DFT results

Within r2SCAN+D3(BJ), ordered Zr$_{0.75}$Ti$_{0.25}$S$_2$ (R$\bar{3}$m, No. 166) is found to have a mean atomic volume of 22 Å3/atom.

Measurements on Au (P63/mmc) find a volume of 17.77 Å³/atom (diffraction). 2H-Au was studied in DFT (PBEsol), where its mean atomic volume equals 17 Å3/atom.

Within PET-MAD-S 1.6 (machine-learned potential), GaCdAsS (R3m, No. 160) is found to have a mean atomic volume of 24 Å3/atom.

Within r2SCAN meta-GGA, ordered K$_{0.4}$Li$_{0.6}$Br (C2/m, No. 12) is found to have a mean atomic volume of 27 Å3/atom.

In the lab, AlAu4 (P213) shows a volume of 16.59 Å³/atom (diffraction). Within r2SCAN meta-GGA, AlAu$_4$ (I4/m, No. 87) is found to have a mean atomic volume of 17 Å3/atom.

Within DFT (PBEsol), Al$_3$Cu$_2$ (P$\bar{3}$m1, No. 164) is found to have a mean atomic volume of 14 Å3/atom.

GaAlW$_2$Se$_8$ (Cm, No. 8) was studied in revTPSS, where its mean atomic volume equals 21 Å3/atom.

Within DFT-LDA, SnZnAgNaS$_4$ (I$\bar{4}$, No. 82) is found to have a mean atomic volume of 22 Å3/atom.

Experimentally, ThAu2In (Fm-3m) has a volume of 22.09 Å³/atom (diffraction). ThAu2In (Fm-3m) was studied in DFT (PBEsol), where its mean atomic volume equals 22 Å3/atom.

Within PET-OMAD-S+D3(BJ) (machine-learned potential), Cs4Sn2Br3ClI4 (C2/m) is found to have a mean atomic volume of 41 Å3/atom.

TlSrO$_2$Br (P2$_1$/m, No. 11) was studied in PET-OMat-S (machine-learned potential), where its mean atomic volume equals 26 Å3/atom.

CrSbSe (P2$_1$3, No. 198) was studied in DFT (PBEsol), where its mean atomic volume equals 21 Å3/atom.